Calculated properties

1. KMn4Se8 (R-3m, no. 166): r2SCAN volume 23.6 Å³ per atom
2. Na16Hg3Te8 (R-3m, no. 166): r2SCAN+rVV10 formation energy -0.95 eV per atom
3. LuAgOTe (P4/nmm, no. 129): r2SCAN density 8.93 g/cm³, energy above competing phases 60 meV/atom, cohesive energy 5.01 eV/atom
4. orthorhombic scandium tungstate: r2SCAN volume 18.4 Å³ per atom; vs observed: volume = 18.16 Å³/atom (300 K, diffraction)
5. Ni9Si (P-1, no. 2): r2SCAN formation energy -0.15 eV per atom
6. Zr3C2Te (R-3m, no. 166): r2SCAN magnetic moment 0.00 μB per atom
7. BaTm2O4 (Cmcm), (130) surface: r2SCAN surface energy 0.82 J/m²
8. K2Ca2YCu4Sn4 (R-3m, no. 166): r2SCAN+rVV10 density 4.47 g/cm³, cohesive energy 3.52 eV/atom, states at Fermi level 0.628 per eV per atom
9. praseodymium dititanate (Pr2Ti2O7) (Fd-3m, no. 227): r2SCAN formation energy -3.52 eV per atom
10. Gd2S3-type scandium sesquioxide: r2SCAN volume 10.3 Å³ per atom; vs observed: Sc2O3 (Ia-3): volume = 11.92 Å³/atom (diffraction)
11. Ca7MgCd2O10 (Cm, no. 8), carriers: electrons: HSE06 least vertical distance from the electrons' band to the next, near its edge, in HSE06, up to 5 eV 1.27 eV
12. Hf2InN (P6_3/mmc, no. 194), dilute O impurity: r2SCAN heat of solution of O on N's site -4.37 eV, heat of solution of O on N's site at saturation 1.21 eV, change of volume by one atom of O on N's site -0.3 Å³
13. Mn3B (Cmcm, no. 63), (010) surface: r2SCAN work function 4.53 eV
14. Rb13K4CuC18O18N18 (C2, no. 5): HSE06 computed least direct gap 4.96 eV, computed band gap with spin-orbit coupling 4.92 eV
15. Si39C41 (I-4m2), (001) surface: r2SCAN surface energy 3.14 J/m²
16. magnesium wolframate (MgWO4) (P-1, no. 2), (100) surface: r2SCAN surface energy 0.42 J/m²
17. NaMo2O4F5 (Ama2, no. 40): HSE06+D3 formation energy -2.32 eV per atom
18. TaNb2B6 (P6/mmm, no. 191): r2SCAN shear modulus 211 GPa, Young's modulus 514 GPa
19. V3Re4Al (I4/mmm, no. 139), (110) surface: r2SCAN surface energy 3.46 J/m²
20. CuPt14TcO16 (P-1, no. 2): r2SCAN (remark: the magnetic order is undecided) magnetic moment 0.12 μB per atom
21. Ta9Au2 (I4/mmm, no. 139), (001) surface: RPBE adsorption energy of CO by RPBE -2.89 eV
22. Mg9Zn2As4Te5 (R-3m, no. 166): r2SCAN+rVV10 computed band gap 1.21 eV
23. Y3Sc3MoSb2 (P-62m, no. 189): r2SCAN density 5.40 g/cm³, energy above competing phases -32 meV/atom, cohesive energy 4.61 eV/atom, states at Fermi level 0.50 per eV per atom
24. Mn5O6(TeO3)2 (P-1, no. 2): r2SCAN+U+rVV10 shear modulus 42 GPa, Young's modulus 105 GPa
25. W2NiRh2Ir3 (Amm2, no. 38): r2SCAN bulk modulus 338 GPa
26. CaNi9Rh3Ge2As5 (Pm, no. 6), interstitial He atom (He_i): r2SCAN (remark: in a cell of 40 atoms) binding energy of one added He atom -0.42 eV, volume that one added He atom takes up 1.9 Å³
27. Zr6Cu3P8 (P-6m2, no. 187): r2SCAN density 5.45 g/cm³, energy above competing phases 85 meV/atom, cohesive energy 5.37 eV/atom, states at Fermi level 0.28 per eV per atom
28. LaAu3O6 (P2_1/m, no. 11): r2SCAN bulk modulus 90 GPa
29. Ca4IrPd (C2/c, no. 15), (010) surface: r2SCAN adsorption energy of H by r2SCAN -0.54 eV, adsorption energy of CO by r2SCAN -1.29 eV, adsorption energy of H less that of CO by r2SCAN 0.75 eV
30. In2HfO3 (Pnma, no. 62): r2SCAN+rVV10 magnetic moment 0.00 μB per atom
31. AlGeAsO6 (Pc, no. 7), (010) surface: r2SCAN+rVV10 (remark: about 0.6 eV less on a face of like energy) semilocal electron affinity 6.42 eV, semilocal ionisation energy 8.62 eV
32. Mg5Zn5Te6Se4 (P-4m2), interstitial H: the study of a defect (r2SCAN, against HSE06's band edges) defect's formation energy in mid-gap, under the growth that favours it 1.43 eV